First-principles data

Compound & Symmetry & Case & experimental value & Theory & Theoretical E$_{g}$ [eV] \\
\hline
RhIn$_{2}$ & Cmc2$_{1}$ & - & - & HSE06 hybrid DFT & 0.00 \\
Cd2Zn3S5 & Imm2 & - & - & HSE06 hybrid DFT & 2.67 \\
ZnO & R3m & - & ZnO (P63mc): band gap = 3.3 eV (298 K) & DD-PBE0 & 2.39 \\
La$_{3}$AlO & P4/mmm & - & - & HSE06 hybrid DFT & 0.00 \\
SrZrSi$_{2}$O$_{7}$ & C2 & fixed SrZrGe$_{2}$O$_{7}$ cell & - & r2SCAN50 & 9.59 \\
Ta6O & C2/m & +2.4% biaxial strain in the (001) plane & - & r2SCAN+SOC & 0.00 \\
Rb$_{2}$Ca$_{2}$SbBi & P4mm & [100] axis strained by +3%, remaining dimensions unchanged & - & mTASK & 3.31 \\
MoSTe & R3m & - & - & evGW0@r2SCAN & 0.90 \\
Cd$_{2}$Zn$_{4}$S$_{3}$Te$_{3}$ & P3m1 & - & - & HSE06 hybrid DFT & 0.80 \\
Ti$_{3}$Ru$_{4}$Cu & R$\bar{3}$m & - & - & DFT (PBEsol) & 0.00 \\
KLuSe$_{2}$ & P$\bar{3}$m1 & - & - & rev-vdW-DF2 & 1.92 \\
RbLiCd$_{3}$O$_{4}$ & Cm & +1% [010] uniaxial strain & - & evGW0@r2SCAN & 1.98 \\
MnIrGa & I4mm & fixed MnCoGa cell & - & HSE12s & 0.00 \\
K$_{2}$LuInO$_{4}$ & P2/m & - & - & DD-RSH-CAM & 5.81 \\
MgZnS2 & P-4m2 & - & - & WC & 2.49 \\
ordered Mg$_{0.75}$Cd$_{0.25}$Se$_{0.5}$Te$_{0.5}$ & R3m & - & - & M06-SX & 2.19 \\
TaVRh$_{2}$ & P4/mmm & - & - & r2SCAN meta-GGA & 0.00 \\
Ta$_{3}$Pb & P4/mmm & - & Ta3Pb (Pm-3n): band gap = 0 eV (a metal, no gap) & WC & 0.00 \\
Sr2ZrTiN4 & P4mm & - & - & vdW-DF-cx & 0.86 \\
Ba$_{2}$Lu$_{2}$O$_{5}$ & P4/mmm & +3% (001) biaxial strain, out-of-plane dimension fixed & - & HSE06 hybrid DFT & 3.37 \\
BaAuZn$_{2}$Ga & Imm2 & pressure: 2 GPa & - & HISS+SOC & 0.00 \\
TaRh$_{2}$Ru & P4/mmm & - & - & HSE06 hybrid DFT & 0.00 \\
Zr3SeTe5 & P3m1 & - & - & mBEEF & 0.00 \\
MgZn$_{2}$O$_{3}$ & I$\bar{4}$m2 & pressure: 8 GPa & MgZn2O3 (alloy, P63mc): band gap = 3.99 eV (film, optical transmission) & HSE06 hybrid DFT & 3.20 \\